* tantalum disilicide in I4/mmm: GGA-PBE mean density of states in a window of roughly ±0.2 eV centred on EF 0.284 states/eV per atom, mean Fermi speed 7.411 10⁵ m/s, modulus of rigidity (Hill average) 140.9 GPa, VRH-averaged elastic modulus E 335.5 GPa, c11 272.7 GPa, c12 137.4 GPa [expt.: TaSi2 (P6422): shear modulus 151 GPa (295 K, resonant ultrasound spectroscopy), Young's modulus 359 GPa (295 K, resonant ultrasound spectroscopy)]
* TiTa5Ru6 in P2/m, -3% (010) biaxial strain: GGA-PBE mean atomic volume 15.3 Å3/atom
* AlNb2 in P6_3/mmc: MACE-MPA-0 (machine-learned potential) mean atomic volume 17.1 Å3/atom
* strontium disilicide in P-3m1: GGA-PBE c13 29.72 GPa, c33 68.20 GPa, c44 41.85 GPa, ħω_p (directional average) 3.072 eV, bare in-plane plasma frequency ωp,ab 3.303 eV, intraband plasma frequency ωp (E ∥ c) 2.548 eV
* ordered Sc0.25Ga0.25Al0.5N in P4mm: PET-OMat-S (machine-learned potential) (remark: without LO-TO splitting) highest-frequency Γ mode without LO–TO splitting 729 cm-1
* ordered Ge0.5Si0.5O2 in Pc: GGA-PBE computed lowest direct bandgap 4.330 eV
* MnNi2B2O6 in Pnnm: PBE+U net spin moment 0.00 μB/atom
* RuNi2Al in Fm-3m, lattice fixed to that of MnNi2Al: r²SCAN mean density of states in a window of roughly ±0.2 eV centred on EF 0.930 states/eV per atom, mean Fermi speed 2.902 10⁵ m/s, spin polarization around the Fermi energy -42.50 %, largest single-site spin moment (m_max) 1.253 μ_B
* ordered Sc0.75In0.25N in R-3m: GGA-PBEsol mean atomic volume 11.5 Å3/atom
* HfZrN2 in P4/mmm, +3% biaxial strain in the (100) plane: GGA-PBEsol mean atomic volume 12.0 Å3/atom
* hcp titanium, (10-10)-plane biaxial strain: -2.4%, cell clamped out of plane: GGA-PBEsol mean density of states in a window of roughly ±0.2 eV centred on EF 1.004 states/eV per atom, mean Fermi speed 2.706 10⁵ m/s
* Na9Pb4 in Cmcm: PET-OMat-S (machine-learned potential) modulus of rigidity (Hill average) 6.89 GPa, VRH-averaged elastic modulus E 18.01 GPa, Poisson's ratio (Voigt–Reuss–Hill average) 0.307, polycrystalline P-wave velocity 2.390 km s⁻¹, isotropic aggregate VS 1.261 km s⁻¹, elastic Debye temperature θD 134.3 K
* SrSnZr2O6 in Pmm2: GGA-PBE computed band gap 2.99 eV
* Mn2FeNi in P4/mmm, (100)-plane biaxial strain: -2.25%, cell clamped out of plane: GGA-PBEsol mean nearest-neighbour distance 2.399 Å, distance from nickel to the closest atom in its first coordination shell 2.425 Å, first-shell Ni bond distance (max.) 2.425 Å
* Mn2ZrTiO6 in R3, +1.5% biaxial strain in the (0001) plane, other dimensions held: GGA-PBE net spin moment 0.00 μB/atom
* Co3Cu in I4/mmm, (110)-plane biaxial strain: +1.6%, cell clamped out of plane: GGA-PBEsol net spin moment 1.27 μB/atom